Calculated properties

We ran GGA-PBE on ordered Ta0.5Nb0.5P (Cm) and found that its volume is 16 Å3/atom.
When Sr0.5Ca0.5CO3 (Pmc21) is measured, the volume is 12.24 Å³/atom (diffraction). We ran CHGNet 0.3.0 (machine-learned potential) on ordered Sr0.5Ca0.5CO3 (Pmc2_1) and found that its volume is 13 Å3/atom.
We ran PET-OMat-S (machine-learned potential) on TaIrSi2 (Pmn2_1) and found that its volume is 14 Å3/atom.
We ran SevenNet-0 (machine-learned potential) on PtPdAu2 (P2/m) (ε_[001] = +1.5%, uniaxial) and found that its volume is 17 Å3/atom.
We ran SevenNet-0 (machine-learned potential) on ordered Hf0.5Ti0.5O2 (P-42_1m) and found that its volume is 12 Å3/atom.
In experiments on unstrained B (R-3m), the volume is 7.32 Å³/atom (diffraction). When α-B (R-3m) (-2.4% biaxial strain in the (10-10) plane) is calculated with PET-MAD-S 1.6 (machine-learned potential), the volume is 7 Å3/atom.
When ordered Mg0.2Zn0.8S0.6Se0.4 (R3m) (ε_[1-100] = +2.4%, uniaxial) is calculated with PET-MAD-S 1.6 (machine-learned potential), the volume is 22 Å3/atom.
When WTe2 (Pnma) is calculated with DFT-LDA, the volume is 25 Å3/atom.
When SrCdF4 (P4/mmm) is calculated with GGA-PBE, the volume is 15 Å3/atom.
When ordered Ba0.5Ca0.5CdO2 (P4/mmm) is calculated with MACE-MPA-0 (machine-learned potential), the volume is 17 Å3/atom.
We ran PET-OMat-S+D3(BJ) (machine-learned potential) on In2YAlN4 (Ama2) and found that its volume is 15 Å3/atom.
As measured, NiAl (Pm-3m) has a volume of 11.96 Å³/atom (diffraction). When B2 NiAl is calculated with DFT-LDA, the volume is 11 Å3/atom.